At the r2SCAN level, neodymium dioxide(010) (C2/m) (film 8.0 angstroms in thickness) shows a theoretical E_g of 1.64 eV. According to PBEsol, a (101) film of CaLa2O2 (thickness ≈ 12 Å, indices referred to the ordered cell, Pr substituted for the outermost La) has a theoretical E_g of 0.00 eV. According to HSE06, Li3ScBi2 (C2/m) has a theoretical E_g of 0.00 eV. At the r2SCAN+rVV10 level, CoPt4Ni4 (I4/mmm) shows a theoretical E_g of 0.00 eV. At the HSE03 level, Au2Al(110) (Fm-3m) (film 17.0 angstroms in thickness) shows a theoretical E_g of 0.00 eV. In experiments on bulk Au2Al (phase not stated), the band gap is 0 eV (metallic, no gap). According to r2SCAN, LiBiSe (P21/m) has a theoretical E_g of 0.00 eV. At the HSE06 level, Mg5Sc4(101) (I4/mmm) (film 8.4 angstroms in thickness) shows a theoretical E_g of 0.00 eV. According to HISS, Ir2Cu3 (R-3m) has a theoretical E_g of 0.00 eV. According to HSE06, the (010) surface of Cu2O3 (Fdd2) (14.9 Å film) has a theoretical E_g of 1.40 eV. At the r2SCAN level, SrPdAs(11-20) (P63/mmc) (film 6.4 angstroms in thickness) shows a theoretical E_g of 0.00 eV. According to PBE0, Ba2ZrTiO6 (Fm-3m) has a theoretical E_g of 4.69 eV. Experimentally, Ba2ZrTiO6 (alloy, Pm-3m) has a band gap of 3.3 eV (diffuse reflectance). At the HISS level, CdSiPAs (Cc) shows a theoretical E_g of 2.08 eV. At the HSE06 level, Cs2Fe4SbP3 (Amm2) shows a theoretical E_g of 0.00 eV. At the HSE06 level, Ag2GaAlTe4 (Fmm2) shows a theoretical E_g of 0.94 eV. According to HSE12, Co2Pt3Cu(101) (P4/mmm) (film 10.4 angstroms in thickness) has a theoretical E_g of 0.00 eV. At the HISS level, LaPd2Au (Pmma) shows a theoretical E_g of 0.00 eV. At the LDA level, V4W5 (I4/mmm) shows a theoretical E_g of 0.00 eV. At the mTASK level, HfTiMoCu(110) (P4mm) (film 4.6 angstroms in thickness) shows a theoretical E_g of 0.00 eV. According to HSE06, lithium zinc phosphate (I-4) has a theoretical E_g of 6.18 eV. At the HISS level, the (100) surface of Ti2IrSi2 (P4/mbm) (6.1 Å film) shows a theoretical E_g of 0.00 eV. At the WC level, thallium(III) selenide(010) (C2/c) (film 12.6 angstroms in thickness) shows a theoretical E_g of 0.62 eV. According to HSE06+D3(BJ), a sheet of NbSn3S8 (P2/m) (number of layers: 2) has a theoretical E_g of 0.00 eV. At the TPSS level, CrFe2Al (F-43m) shows a theoretical E_g of 0.00 eV. According to HSE12s, Y6PtZn5(010) (Cmmm) (film 14.9 angstroms in thickness) has a theoretical E_g of 0.00 eV. According to r2SCAN, LaAuO(11-20) (R-3m) (film 8.1 angstroms in thickness) has a theoretical E_g of 1.14 eV. At the HSE06 level, Mg4PdZn2 (R-3m) shows a theoretical E_g of 0.00 eV. At the PBEsol level, the (100) surface of BaCdAsF (P4/nmm) (6.6 Å film) shows a theoretical E_g of 0.59 eV. According to HSE06, the (101) surface of CaCu8As4 (I4/m) (7.1 Å film) has a theoretical E_g of 0.00 eV. According to HSEsol, Ru2Co3Al5(101) (P4/mmm) (film 11.3 angstroms in thickness) has a theoretical E_g of 0.00 eV. At the PBEsol level, TaPd2Cu(100) (I4/mmm) (film 5.8 angstroms in thickness) shows a theoretical E_g of 0.00 eV. According to PBEsol, the (11-20) surface of NaO (P63/mmc) (9.2 Å film) has a theoretical E_g of 1.55 eV. At the r2SCAN level, SrAl (C2/m) shows a theoretical E_g of 0.00 eV.